Calculated properties

Compound	Space group	System	Functional	Remark	Result	lab value
CaMnSnO4	Imma	+2% uniaxial strain along [100]	DFT-LDA	-	net spin moment 0.69 μB per atom	-
tetragonal CrPbO₂	No. 123	-	PBEsol+U	doubtful	electron effective mass m* 1.47 m₀	-
Co3Ni4Sn4	P3m1	-	MACE-MPA-0 (machine-learned potential)	-	bulk modulus 144 GPa	-
cubic FeV	No. 221	-	DFT-LDA	-	atomic volume 11.1 Å3/atom	volume 12.32 Å³/atom (diffraction)